Calculated properties

At the r2SCAN level, the (11-20) face of rhombohedral Al3GaPSb3 (R3m, No. 160) (film thickness 4.2 Å) shows an ionisation energy of 5.53 eV. At the HSEsol level, the (010) face of monoclinic In2Cs2As2O (C2/m, No. 12) (film thickness 10.8 Å) shows an ionisation energy of 4.15 eV. At the HSE06 level, the (100) face of orthorhombic Sn2Pb3Se5 (Immm, No. 71) (film thickness 8.5 Å) shows an ionisation energy of 4.83 eV. At the PBEsol level, the (100) face of tetragonal AlMg2NaSe4 (I-42m, No. 121) (film thickness 12.6 Å) shows an ionisation energy of 5.77 eV. According to r2SCAN, the (10-11) face of rhombohedral V2S3 (R-3c, No. 167) (film thickness 7.0 Å) (remark: doubtful) has an ionisation energy of 5.40 eV. According to r2SCAN+SOC, the (11-20) surface of AgGaTe2 (R3m) (4.4 Å film) has an ionisation energy of 5.67 eV. According to AM05, the (100) face of orthorhombic GaIn4As4Sb (Imm2, No. 44) (film thickness 8.6 Å) has an ionisation energy of 4.55 eV. According to r2SCAN, the (010) face of monoclinic Sr5BaO6 (C2/m, No. 12) (film thickness 11.0 Å) has an ionisation energy of 3.16 eV. According to r2SCAN, the (11-20) face of rhombohedral GaIn4AsSb4 (R3m, No. 160) (film thickness 4.5 Å) has an ionisation energy of 5.09 eV. At the r2SCAN level, the (100) face of orthorhombic SnAg2S2Se (Cmc21, No. 36) (film thickness 18.3 Å) shows an ionisation energy of 5.48 eV. At the LDA level, the (010) surface of K2PbSn2Se4 (C2/m) (8.3 Å film) shows an ionisation energy of 3.91 eV. At the PBEsol level, the (100) face of stannite CdCu2SiTe4 (I-42m, No. 121) (film thickness 9.1 Å) (remark: doubtful: the cells may differ in a second way, such as a distortion that only some of them made, so their differences needn't come from the stated change) shows an ionisation energy of 5.04 eV. At the BEEF-vdW level, a sheet of monoclinic Re2Mo3S10 (Cm, No. 8) (1-layer slab) shows an ionisation energy of 4.77 eV. According to r2SCAN+rVV10, the (001) face of cubic CoAsTe (P213, No. 198) (film thickness 11.8 Å) has an ionisation energy of 4.94 eV. At the rVV10 level, a sheet of orthorhombic GaInSe2 (Pmm2, No. 25) (number of layers: 2) shows an ionisation energy of 5.64 eV. At the r2SCAN+D3(BJ) level, a sheet of Ag2CdP2S6 (C2/c) (2 layers) shows an ionisation energy of 6.39 eV. In the lab, SnCaO3 (Pnma) shows an ionisation energy of 8.207 eV (film, 17 nm, in situ UPS). At the HSE06 level, the (100) face of perovskite SnCaO3 (film thickness 5.7 Å) shows an ionisation energy of 6.64 eV. At the rev-vdW-DF2 level, a sheet of monoclinic SnGeBi4Te8 (Cm, No. 8) (1-layer slab) (remark: doubtful) shows an ionisation energy of 5.34 eV. At the WC level, the (100) face of monoclinic HfTlSe2Cl (P21/m, No. 11) (film thickness 8.2 Å) shows an ionisation energy of 5.48 eV. According to HSEsol, a sheet of monoclinic Ga6Te5Se (Cm, No. 8) (number of layers: 2) (remark: doubtful) has an ionisation energy of 5.36 eV. At the r2SCAN level, the (100) face of tetragonal Zn2MgSSe2 (I-4m2, No. 119) (film thickness 9.9 Å) shows an ionisation energy of 6.17 eV. At the r2SCAN level, the (010) face of monoclinic CdAg2GeSe3Te (Cm, No. 8) (film thickness 4.2 Å) shows an ionisation energy of 5.83 eV. According to HISS, the (010) face of monoclinic HgCu2SiSSe3 (Cm, No. 8) (film thickness 4.0 Å) has an ionisation energy of 6.47 eV. According to rev-vdW-DF2, the (11-20) face of rhombohedral Cd5S2Se3 (R3m, No. 160) (film thickness 4.2 Å) has an ionisation energy of 5.94 eV. At the HSE06 level, the (100) face of orthorhombic KRbS (Pnma, No. 62) (film thickness 12.2 Å) shows an ionisation energy of 3.07 eV. According to r2SCAN-L, a sheet of rhombohedral SnMgSi2O6 (R3, No. 146) (number of layers: 3) (remark: doubtful) has an ionisation energy of 2.57 eV. According to r2SCAN+SOC, the (001) surface of Cs2CaF4 (I4/mmm) (7.4 Å film) has an ionisation energy of 6.28 eV. At the WC level, the (11-20) face of rhombohedral Mg2STe (R3m, No. 160) (film thickness 12.8 Å) shows an ionisation energy of 5.58 eV. According to LDA, the (100) face of tetragonal Ag2TeI4 (I4/m, No. 87) (film thickness 12.0 Å) has an ionisation energy of 6.18 eV. According to r2SCAN, the (11-20) face of trigonal CuLaS2 (P3m1, No. 156) (film thickness 12.1 Å) has an ionisation energy of 4.08 eV. Experiment gives Cu2SnS3 (Cc) an ionisation energy of 5.18 eV (powder, photoemission yield spectroscopy). According to PBEsol+D3(BJ), the (010) surface of Cu2SnS3 (Fdd2) (17.1 Å film) has an ionisation energy of 4.92 eV. At the PBEsol level, the (11-20) surface of LiGeBiTe3 (P3m1) (8.5 Å film) shows an ionisation energy of 4.63 eV.